Crystal	Space group	Case	Functional	Result	measured
Ag2Al2TeSe3	Pm	-	MS1	atomic volume 27 Å³/atom	-
Al3P2As	I-4m2	-	MACE-MPA-0 (machine-learned potential)	bulk modulus 93 GPa	-
SrCa3S4	Cmmm	-	DFT (r2SCAN)	harmonic mean of the directional hole effective masses 0.533 m0	-
In3Al2Sb5	Imm2	-	sX-LDA	theoretical VBM–CBM gap 0.5 eV	-
AgGaSe2	P-4m2	-	DFT (r2SCAN)	atomic volume 25 Å³/atom	AgGaSe2 (I-42d): volume 24.42 Å³/atom (diffraction)
MgHgS2	P3m1	+0.75% uniaxial strain along [1-100]	AM05	theoretical direct gap E_g,dir 0.520 eV	-
TaIrPtAl	R3m	on the lattice of TaIrCoAl	hybrid DFT (HSE06)	theoretical VBM–CBM gap 0.0 eV	-
TiV2Ru	F-43m	at 6 GPa	hybrid DFT (HSE06)	theoretical VBM–CBM gap 0.0 eV	-
AgCNS	Pnnm	+0.75% biaxial strain in the (001) plane	DFT (LDA)	atomic volume 18 Å³/atom	unstrained AgCNS (Pnnm): volume 20.16 Å³/atom (diffraction)
TiGaSi	Cmcm	-2.4% biaxial strain in the (001) plane	DFT (r2SCAN)	distance from Ga to its farthest first-shell neighbor 3.133 angstrom; strain perpendicular to the (001) plane 1.389 %	-
NaCl-type InAs	-	-	hybrid DFT (HSE06)	average DOS within approximately ±0.2 eV of the Fermi level 0.490 states/eV per atom; Fermi velocity averaged over the Fermi surface 8.849 10⁵ m/s	-
PbGe2	Imm2	on the lattice of SnGe2	DFT (r2SCAN)	average DOS within approximately ±0.2 eV of the Fermi level 0.078 states/eV per atom	-